Calculated properties

compound; space group; experiment; theory; volume [Å³ per atom]
C12H12N2O5S; P-1, No. 2; -; r²SCAN+rVV10; 9
CsKLi2Te2; P4mm, No. 99; -; r²SCAN+rVV10; 33
La2ScPd9; P4/mmm, No. 123; -; r2SCAN; 18
Cs2Na3Br5; C2/m, No. 12; -; r²SCAN+rVV10; 34
BaIr4In12; Im-3m, No. 229; -; r2SCAN; 32
Ti5VZn2; I4/mmm, No. 139; -; r2SCAN; 16
BaCu3Al2; Cmcm, No. 63; -; r2SCAN; 19
CaY2Mg5; I4/mmm, No. 139; -; r2SCAN; 27
C18H20CuN6O14; P-1, No. 2; -; r²SCAN+rVV10; 9
C9H24CoNP2S; P-1, No. 2; -; r²SCAN+rVV10; 9
AgBiZnO4; Imma, No. 74; -; r2SCAN; 14
Sr2SnMoO6; P21/c, No. 14; -; r2SCAN; 13
C7H6N2O3S2; C2/c; -; r²SCAN+rVV10; 10
CdTlSb; Pnma; volume = 28.34 Å³/atom (diffraction); r²SCAN+rVV10; 29
Sc2Mg2Fe; I4/mmm, No. 139; -; r2SCAN; 21
Y3Ga2Sn2; Immm; -; r2SCAN; 25
In4Ge; C2/m; -; r2SCAN; 25
ScAgAl; P-6m2, No. 187; -; r2SCAN; 19
La6CoPtAu2; P21/c, No. 14; -; r2SCAN; 30
K2PbPaS4; P2/m, No. 10; -; r²SCAN+rVV10; 28
LaSnGe2; P4/mmm, No. 123; -; r2SCAN; 24
KSrFeBr5; C2/c; -; r²SCAN+U+rVV10; 36
MgMn5Se6; C2/m, No. 12; -; r2SCAN; 20
Ti2Ga5; P4/mbm, No. 127; -; r2SCAN; 16
BaAuAl2; Cmcm; -; r2SCAN; 25
EuHgBr2; R-3m, No. 166; -; r²SCAN+rVV10; 37
BaRh(SO4)2; P-1, No. 2; -; r2SCAN; 14
CsScGeS4; P21/m, No. 11; -; r²SCAN+rVV10; 26
Na3LaNd2Se6; C2/m; -; r²SCAN+rVV10; 27
GdPoCl; P4/nmm, No. 129; -; r²SCAN+rVV10; 27
Mg2MnRh9; P4/mmm, No. 123; -; r2SCAN; 14
RaLuCuSe3; Cmcm; -; r²SCAN+rVV10; 26